Mg4Zn2S4TeSe (Cm) by r2SCAN meta-GGA → average volume per atom 23.7 Å³/atom
ordered Cs0.5Rb0.5VN2 (F-43m) by N12-SX → effective mass of electrons 0.30 m_e
ordered Sn1.5Ge1.5Pb (R3m) by r2SCAN meta-GGA → DOS within ~0.2 eV of EF 0.104 states/eV per atom
Rh2In3 (P-3m1) by vdW-DF-cx → minimum optical phonon frequency ω_min at the Γ point (imaginary modes negative) 101.9 cm⁻¹
Rb2GeSeTe (P21/m), on the lattice of K2GeSeTe by DFT (PBEsol) → mean nearest-neighbor separation 2.822 angstrom, Rb-site bond distance averaged over the first neighbor shell 3.388 angstrom
chalcopyrite MgSnP2, +2.4% axial strain in the [110] direction by r2SCAN meta-GGA (remark: without LO-TO splitting) → top zone-centre optical mode 358 cm⁻¹
La2FeNiO6 (R-3) by DFT (PBEsol) (remark: without LO-TO splitting) → top zone-centre optical mode 579 cm⁻¹
LuGeNO2 (Imma) by MACE-MPA-0+D3(BJ) (machine-learned potential) (remark: without LO-TO splitting) → top zone-centre optical mode 740 cm⁻¹
In5GaP6 (P31m) by PET-MAD-S 1.6 (machine-learned potential) → GH 33.84 GPa, Young's modulus (Voigt–Reuss–Hill average) 86.89 GPa, c11 115.2 GPa, c12 48.77 GPa, c13 34.49 GPa, c33 137.4 GPa
ScNbO4 (scandium niobate) (I41/a) by DFT (PBEsol) (remark: doubtful: the cell is unstable against strain in DFT) → c11 339.1 GPa, c12 138.4 GPa, c13 70.08 GPa, c33 245.7 GPa, c44 16.33 GPa
PbSi5C6 (Pmm2) by DFT (PBEsol) → mh* (harmonic average over directions) 0.696 m_e, GH 154.1 GPa, Young's modulus (Voigt–Reuss–Hill average) 366.6 GPa, Poisson's ratio νH in the Hill approximation 0.190, vL (polycrystal) 8.873 km s⁻¹
W2SiGe3 (Amm2) by SCAN → enthalpy of formation -0.01 eV atom⁻¹
LiLaNBr (R3m) by r2SCAN meta-GGA → mh* (harmonic average over directions) 1.157 m_e
ordered Zn0.4Hg0.6Te (I-4m2) by HSE06 hybrid DFT → theoretical band gap 0.68 eV
Mg3InGaO6 (R3m) by r2SCAN+D3(BJ)-ATM → static εr 8.4
Al4N3P (Cm), [010]–[100] shear strain: +0.75% by PET-OMat-S (machine-learned potential) (remark: without LO-TO splitting) → top zone-centre optical mode 629 cm⁻¹
L12 Fe3Pt (Pm-3m), biaxial ε∥ = -1.2%, (110) plane by r2SCAN meta-GGA → average volume per atom 13.2 Å³/atom [experimental value: unstrained Fe3Pt (Pm-3m): volume 14.49 Å³/atom (diffraction)]
Ra2MgF6 (I4/mmm) by DFT (PBEsol) → static εr 13.7
PtPd3 (Cmmm) by RPA@r2SCAN → enthalpy of formation -0.06 eV atom⁻¹
SbNbO4 (I41/a) by SevenNet-0 (machine-learned potential) → average volume per atom 13.3 Å³/atom [experimental value: SbNbO4 (Pna21): volume 13.47 Å³/atom (diffraction)]
ordered PbSbO2Br0.5Cl0.5 (Amm2), -1.6% axial strain in the [001] direction by DFT (PBEsol) → minimum optical phonon frequency ω_min at the Γ point (imaginary modes negative) 59.94 cm⁻¹, mean electronic dielectric constant ε∞ 6.286, directionally averaged long-wavelength refractive index 2.507
Ga3Sn (Pm-3m) by HSE06 hybrid DFT → enthalpy of formation 0.11 eV atom⁻¹
Ba2V3O9 (P21), biaxial ε∥ = -1%, (001) plane by r2SCAN meta-GGA → distance from barium to the furthest atom in its first coordination sphere 3.205 angstrom, strain component in the direction normal to (001) 0.613 %
Sn4SiGe5 (R3m), at 0.5 GPa by r2SCAN meta-GGA → DOS within ~0.2 eV of EF 0.068 states/eV per atom